Computed values

Crystal  Symmetry  Case  Method  Remark  Volume [Å³ per atom]  experiment
Fe4Co3  R-3m  -  DFT-PBE  -  11.5  -
Ba2LaNbO6  No. 12  -  SevenNet-0+D3(BJ) (machine-learned potential)  -  16.4  volume 15.61 Å³/atom (300 K, diffraction)
ordered AlAs0.5Sb0.5  No. 115  +1% biaxial strain in the (001) plane  MACE-MPA-0 (machine-learned potential)  -  26.6  -
EuFNSr  No. 160  -  DFT-PBEsol  -  17.5  -
In2Al2GaN5  C2  -  PET-OMat-S (machine-learned potential)  -  12.8  -
Ca2SrTi3O9  Amm2  -1.5% uniaxial strain along [100]  rigid-ion Morse (force field)  doubtful  11.6  -
Al3Sn  No. 223  -  DFT-PBEsol  -  19.6  -
Zn2STe  R3m  +1.5% uniaxial strain along [0001]  Stillinger-Weber (force field)  -  24.5  -